Simulation summary

1. Al$_2$O$_2$(TeO$_3$) (P-1): r²SCAN ρ 4.65 g cm⁻³, decomposition energy ΔE$_d$ (compound minus competing phases) 81 meV atom⁻¹, cohesion energy 5.35 eV atom⁻¹
2. WSb$_2$O$_6$ (Pc): r²SCAN total magnetic moment per atom 0.00 μB/atom
3. NbCuSi (P-62m): r²SCAN ρ 7.29 g cm⁻³, decomposition energy ΔE$_d$ (compound minus competing phases) 122 meV atom⁻¹, cohesion energy 5.40 eV atom⁻¹, density of states at the Fermi level 0.95 per eV per atom
4. Ti3In2Pb (Pmma): r²SCAN highest magnetic moment on any atom 1.10 Bohr magnetons, saturation magnetic polarisation J$_s$ 0.00 T, abs((N_↑ − N_↓)/(N_↑ + N_↓)) at E$_F$ 0.00 %, E(lowest non-FM order) − E(FM) -43 meV per magnetic atom
5. CdNiSi$_2$O$_6$ (C2/c), (1 1 0) surface plane: r²SCAN+U surface energy γ 1.03 J m⁻²
6. ZrTa$_2$Tl (P4/nmm): r²SCAN ρ 12.70 g cm⁻³, decomposition energy ΔE$_d$ (compound minus competing phases) 141 meV atom⁻¹, cohesion energy 5.87 eV atom⁻¹, density of states at the Fermi level 0.97 per eV per atom
7. TaNbC$_2$ (P6$_3$/mmc): r²SCAN ρ 11.10 g cm⁻³, decomposition energy ΔE$_d$ (compound minus competing phases) 66 meV atom⁻¹, cohesion energy 8.02 eV atom⁻¹, density of states at the Fermi level 0.22 per eV per atom
8. Rb$_4$Sr$_2$ZrNbO$_7$N (P1): an estimate of Ce³⁺'s light (r²SCAN+U ΔSCF and a learned potential's force constants) predicted Stokes shift ΔS of the Ce³⁺ activator 0.45 eV, estimated FWHM of each of the two Ce³⁺ emission bands at 300 K 285 meV
9. Na$_3$Cu(NO$_3$)$_4$ (R-3): r²SCAN+U+rVV10 shear modulus G 16 GPa, Young's modulus of elasticity 44 GPa
10. lanthanum manganese aluminum sulfide La3MnAlS7 (P63): r²SCAN highest magnetic moment on any atom 4.24 Bohr magnetons, saturation magnetic polarisation J$_s$ 0.00 T, E(lowest non-FM order) − E(FM) -96 meV per magnetic atom
11. InGa3N4 (I-42m): DD-r²SCANH with spin-orbit coupling DD-r2SCANH minimum direct gap minus fundamental gap 0.00 eV
12. M-fergusonite DyTaO$_4$: r²SCAN (remark: 4f levels left out) computed band-gap energy 4.66 eV
13. Hf$_2$InB$_2$ (P-6m2): r²SCAN enthalpy of formation -0.78 eV atom⁻¹
14. wurtzite GaSb (P63mc): the study of doping limits (r²SCAN+rVV10, against HSE06's band edges) p-type pinning energy relative to the VBM -0.99 eV, n-type pinning energy below the CBM -0.16 eV
15. Ruddlesden–Popper Sr$_3$Ti$_2$O$_7$ (I4/mmm), (0 0 1) surface plane: HSE06, with the vacuum from r²SCAN HSE06 ionization potential of the most stable surface 4.64 eV, depth of the HSE06 conduction band minimum below the vacuum level 1.20 eV
16. CuHgBeGaTe4 (I-4): r²SCAN+rVV10 volume per atom 27.3 Å3/atom
17. Cr$_{16}$SiB$_{15}$ (Amm2): PBEsol computed band-gap energy 0.00 eV
18. ZrI$_2$ (P6$_3$/mmc): r²SCAN+rVV10 enthalpy of formation -1.02 eV atom⁻¹; vs experimental value: ZrI2 (phase not stated): formation enthalpy = -0.895 eV/atom (298 K)
19. Co2GaBi (P4/nmm), no spin: r²SCAN enthalpy of formation 0.20 eV atom⁻¹
20. Mg$_2$Al$_2$Si$_6$C$_7$O$_3$ (P-3m1): an optimally tuned hybrid computed band-gap energy 2.62 eV
21. SrMg2As2 (P-3m1): r²SCAN+rVV10 enthalpy of formation -1.16 eV atom⁻¹
22. Ba$_2$Sc$_3$Sn$_2$O$_2$ (I4/mmm), (0 0 1) surface plane: r²SCAN surface energy γ 0.94 J m⁻²
23. Hf$_3$Si$_3$As$_2$Te (Pnma): r²SCAN volume per atom 18.6 Å3/atom
24. Li$_2$Cu$_2$Mg$_2$PH$_4$Cl$_9$ (P1): r²SCAN ρ 2.24 g cm⁻³, decomposition energy ΔE$_d$ (compound minus competing phases) 37 meV atom⁻¹, cohesion energy 3.18 eV atom⁻¹